| Compound | Symmetry | System | Theory | Calculated band gap [eV] | lab value |
|---|---|---|---|---|---|
| CdHgS2 | P3m1 | +2% uniaxial strain along [0001] | GW (G0W0 from PBE) | 0.67 | - |
| TaVCN | Pmm2 | +1.5% uniaxial strain along [100] | r2SCAN meta-GGA | 0.00 | - |
| manganous sulfide | P6_3/mmc, no. 194 | pressure: 6 GPa | r2SCAN+rVV10 | 0.00 | - |
| MgGa2C2 | P-6m2, no. 187 | - | SCAN | 0.00 | - |
| Na3OCl | Pm-3m, no. 221 | biaxially strained by -2% in the (111) plane | DFT-LDA | 2.36 | - |
| AgAuBr2 | P3m1, no. 156 | - | PBE0@PBE | 1.78 | - |
| KSrHfBiO6 | F-43m, no. 216 | - | HSE06@PBE | 2.95 | - |
| SnGe5N8 | R-3m, no. 166 | pressure: 2 GPa | HSE06@PBE | 2.87 | - |
| SnF2 | P42/mnm | - | DFT-LDA | 2.58 | - |
| scandium orthoniobate | P-4m2, no. 115 | pressure: 12 GPa | HSE06 hybrid DFT | 3.31 | ScNbO4 (monoclinic wolframite-type, P2/c) at ambient pressure: band gap 4.8 eV (powder, UV-vis diffuse reflectance) |
| HfNbSn2S8 | Cm, no. 8 | biaxially strained by -1% in the (100) plane | PBE+D3(BJ) | 0.00 | - |
| hafnium titanate | I-4m2, no. 119 | biaxially strained by -0.8% in the (001) plane | DFT (PBE) | 2.35 | HfTiO4 (orthorhombic, Pbcn): optical gap 3.42 eV (film, as deposited, indirect allowed transition, XPS Hf:Ti 0.48:0.52, optical absorption) |
| CaSrNF | R3m, no. 160 | - | HSE06@PBE | 2.94 | - |
| MgGeO3 | P4mm | - | GW (G0W0 from PBEsol) | 3.35 | MgGeO3 (Pbca): optical gap 5.68 eV (polycrystal, 295 K, diffuse reflectance) |
| sodium technetate(VII) | I4_1/a, no. 88 | pressure: 3 GPa | DFT (PBE) | 2.79 | - |
| stannite CuZn2GaS4 | - | under uniaxial strain of +2% in the [001] direction, other dimensions fixed | HSE06+D3(BJ) | 2.59 | - |